Computed values

PW91 gives Cd2ZnSe3 (space group I-4m2) a Voigt–Reuss–Hill shear modulus of 17.11 GPa, a Hill Young's modulus EH of 46.17 GPa, an elastic stiffness constant C11 of 77.78 GPa, an elastic stiffness constant C12 of 29.96 GPa and an elastic stiffness constant C13 of 44.45 GPa.
PET-OMAD-S (machine-learned potential) predicts that In3GaSb4 (space group R3m) has a Voigt–Reuss–Hill shear modulus of 21.02 GPa, a Hill Young's modulus EH of 54.08 GPa, an elastic stiffness constant C11 of 73.69 GPa, an elastic stiffness constant C12 of 26.87 GPa, an elastic stiffness constant C13 of 24.53 GPa and an elastic stiffness constant C33 of 80.39 GPa.
MACE-MPA-0+D3(BJ) (machine-learned potential) gives NbBiLi2O6 (space group #148) a Voigt–Reuss–Hill shear modulus of 69.18 GPa, a Hill Young's modulus EH of 175.6 GPa, an elastic stiffness constant C11 of 219.3 GPa, an elastic stiffness constant C12 of 69.94 GPa, an elastic stiffness constant C13 of 91.08 GPa and an elastic stiffness constant C33 of 196.7 GPa.
MACE-MPA-0 (machine-learned potential) gives AlAuMg (space group #216) a Voigt–Reuss–Hill shear modulus of 23.59 GPa, a Hill Young's modulus EH of 63.25 GPa, an elastic stiffness constant C11 of 97.00 GPa, an elastic stiffness constant C12 of 50.82 GPa, an elastic stiffness constant C44 of 23.92 GPa and a VRH Poisson's ratio of 0.341.
PET-OMat-S (machine-learned potential) predicts that Ca2MgZnN2I2 (space group Cmm2) has a Voigt–Reuss–Hill shear modulus of 12.22 GPa and a Hill Young's modulus EH of 33.06 GPa.
MACE-MPA-0 (machine-learned potential) gives NbTa2HfN4 (space group #156) (P3m1 ordering, 10% unlike pairs) a Voigt–Reuss–Hill shear modulus of 168.0 GPa, a Hill Young's modulus EH of 430.6 GPa, an elastic stiffness constant C11 of 614.3 GPa, an elastic stiffness constant C12 of 244.7 GPa, an elastic stiffness constant C13 of 196.8 GPa and an elastic stiffness constant C33 of 486.2 GPa.
PET-OMat-S (machine-learned potential) gives AgCuPd2 (space group #12) a Voigt–Reuss–Hill shear modulus of 46.22 GPa, a Hill Young's modulus EH of 124.6 GPa, a VRH Poisson's ratio of 0.348, a vL (polycrystal) of 4.329 km s⁻¹, a vt (polycrystal) of 2.089 km s⁻¹ and a Debye temperature ΘD from the average sound velocity of 283.1 K.
PET-OMat-S (machine-learned potential) predicts that Hg3K2Ge2Se8 (space group #5) has a Voigt–Reuss–Hill shear modulus of 5.53 GPa and a Hill Young's modulus EH of 14.71 GPa.
GFN1-xTB (tight binding) predicts that Bi4CdTe7 (space group #164) has a Voigt–Reuss–Hill shear modulus of 19.27 GPa, a Hill Young's modulus EH of 53.09 GPa, an elastic stiffness constant C11 of 103.2 GPa, an elastic stiffness constant C12 of 49.28 GPa, an elastic stiffness constant C13 of 65.32 GPa and an elastic stiffness constant C33 of 84.63 GPa.
PET-OMAD-S (machine-learned potential) predicts that GaAlN2 (space group R3m) has a Voigt–Reuss–Hill shear modulus of 107.3 GPa, a Hill Young's modulus EH of 270.5 GPa, an elastic stiffness constant C11 of 361.5 GPa, an elastic stiffness constant C12 of 116.8 GPa, an elastic stiffness constant C13 of 85.98 GPa and an elastic stiffness constant C33 of 391.9 GPa.
PBE+D4 gives GaAs a Voigt–Reuss–Hill shear modulus of 42.85 GPa, a Hill Young's modulus EH of 106.7 GPa, an elastic stiffness constant C11 of 108.8 GPa, an elastic stiffness constant C12 of 50.35 GPa and an elastic stiffness constant C44 of 55.39 GPa. Experiment gives it a shear modulus of 48.7 GPa, a Young's modulus of 116 GPa, a C11 of 118 GPa (zincblende), a C12 of 54 GPa (cubic, single crystal, 298 K, adiabatic) and a C44 of 59.2 GPa (cubic, single crystal).
MACE-MPA-0 (machine-learned potential) gives Al4BiAs2Sb (space group R3m) a Voigt–Reuss–Hill shear modulus of 23.96 GPa, a Hill Young's modulus EH of 62.87 GPa, an elastic stiffness constant C11 of 89.90 GPa, an elastic stiffness constant C12 of 37.21 GPa, an elastic stiffness constant C13 of 35.91 GPa and an elastic stiffness constant C33 of 103.8 GPa.
PET-OMat-S (machine-learned potential) gives MgCuSSe (space group Pmm2) a Voigt–Reuss–Hill shear modulus of 10.56 GPa, a Hill Young's modulus EH of 29.93 GPa, a VRH Poisson's ratio of 0.417, a vL (polycrystal) of 4.441 km s⁻¹, a vt (polycrystal) of 1.679 km s⁻¹ and a Debye temperature ΘD from the average sound velocity of 202.3 K.
PBEsol predicts that pyrite-type SnO2 has a Voigt–Reuss–Hill shear modulus of 105.4 GPa, a Hill Young's modulus EH of 271.1 GPa, an elastic stiffness constant C11 of 343.7 GPa, an elastic stiffness constant C12 of 145.5 GPa, an elastic stiffness constant C44 of 109.8 GPa and a VRH Poisson's ratio of 0.286. Experiment gives SnO2 (P42/mnm) a shear modulus of 101.7 GPa and a Young's modulus of 263 GPa (298 K). Experiment gives SnO2 (rutile, P42/mnm) a Poisson's ratio of 0.294 (298 K, Hill average from single-crystal constants, ultrasonic pulse).
PET-OMat-S (machine-learned potential) predicts that AlCoRu (space group #107) has a Voigt–Reuss–Hill shear modulus of 91.83 GPa, a Hill Young's modulus EH of 235.4 GPa, an elastic stiffness constant C11 of 252.9 GPa, an elastic stiffness constant C12 of 127.0 GPa, an elastic stiffness constant C13 of 154.5 GPa and an elastic stiffness constant C33 of 238.7 GPa.
PBEsol predicts that BiLiO3 (space group #167) has a Voigt–Reuss–Hill shear modulus of 64.96 GPa, a Hill Young's modulus EH of 164.2 GPa, an elastic stiffness constant C11 of 206.3 GPa, an elastic stiffness constant C12 of 74.80 GPa and an elastic stiffness constant C13 of 79.05 GPa.
PET-MAD-S 1.6 (machine-learned potential) gives ReVHf (space group #74) a Voigt–Reuss–Hill shear modulus of 61.16 GPa, a Hill Young's modulus EH of 164.6 GPa, a VRH Poisson's ratio of 0.346, a vL (polycrystal) of 4.318 km s⁻¹, a vt (polycrystal) of 2.096 km s⁻¹ and a Debye temperature ΘD from the average sound velocity of 275.3 K.
PET-OMAD-S+D3(BJ) (machine-learned potential) gives Ga2AlN3 (space group I-4m2) a Voigt–Reuss–Hill shear modulus of 103.9 GPa, a Hill Young's modulus EH of 264.3 GPa, an elastic stiffness constant C11 of 362.3 GPa, an elastic stiffness constant C12 of 65.37 GPa, an elastic stiffness constant C13 of 152.4 GPa and an elastic stiffness constant C33 of 272.1 GPa.
PET-MAD-S 1.6 (machine-learned potential) gives In2AlP2As (space group P3m1) (on the lattice of Ga2AlP2As) a Voigt–Reuss–Hill shear modulus of 29.65 GPa, a Hill Young's modulus EH of 82.65 GPa, an elastic stiffness constant C11 of 174.3 GPa, an elastic stiffness constant C12 of 110.1 GPa, an elastic stiffness constant C13 of 99.41 GPa and an elastic stiffness constant C33 of 201.5 GPa.
SevenNet-0 (machine-learned potential) predicts that WHfN2 (space group #156) has a Voigt–Reuss–Hill shear modulus of 107.7 GPa, a Hill Young's modulus EH of 291.8 GPa, an elastic stiffness constant C11 of 465.2 GPa, an elastic stiffness constant C12 of 255.3 GPa, an elastic stiffness constant C13 of 230.0 GPa and an elastic stiffness constant C33 of 702.1 GPa.
PBE predicts that FeSi-type CoSi has a Voigt–Reuss–Hill shear modulus of 117.0 GPa, a Hill Young's modulus EH of 298.2 GPa, an elastic stiffness constant C11 of 368.0 GPa, an elastic stiffness constant C44 of 121.0 GPa, a vt (polycrystal) of 4.195 km s⁻¹ and a Debye temperature ΘD from the average sound velocity of 627.8 K. When it is measured, the C11 is 354.3 GPa (single crystal, 6.5 K, sound velocities), the C44 is 115.9 GPa (single crystal, 300 K) and the Debye temperature is 625 K (single crystal, from elastic constants, from measured low-temperature elastic constants).
PBEsol predicts that YInO3 (space group R32) has a Voigt–Reuss–Hill shear modulus of 59.53 GPa, a Hill Young's modulus EH of 158.5 GPa, an elastic stiffness constant C11 of 261.1 GPa, an elastic stiffness constant C12 of 137.6 GPa and an elastic stiffness constant C13 of 110.6 GPa.
PET-OMat-S (machine-learned potential) predicts that SnTe (space group #166) (at the lattice parameters of GeTe) has a Voigt–Reuss–Hill shear modulus of 22.90 GPa, a Hill Young's modulus EH of 61.97 GPa, a VRH Poisson's ratio of 0.353, a vL (polycrystal) of 3.740 km s⁻¹, a vt (polycrystal) of 1.781 km s⁻¹ and a Debye temperature ΘD from the average sound velocity of 195.7 K. In the lab, unstrained SnTe (Fm-3m) shows a shear modulus of 19.7 GPa (ultrasonic pulse echo), a Young's modulus of 51.2 GPa (ultrasonic pulse echo), a Poisson's ratio of 0.267 (isotropic average of measured elastic constants), a longitudinal speed of sound of 3.23 km/s (298 K) and a transverse speed of sound of 1838 m/s. In the lab, unstrained SnTe (rock salt, Fm-3m) shows a Debye temperature of 150 K (300 K).
PBEsol predicts that InGaN2 (space group P4/mmm) (on the lattice of InScN2) has a Voigt–Reuss–Hill shear modulus of 88.25 GPa, a Hill Young's modulus EH of 218.6 GPa, an elastic stiffness constant C11 of 297.0 GPa, an elastic stiffness constant C12 of 25.31 GPa, an elastic stiffness constant C13 of 105.9 GPa and an elastic stiffness constant C33 of 188.8 GPa.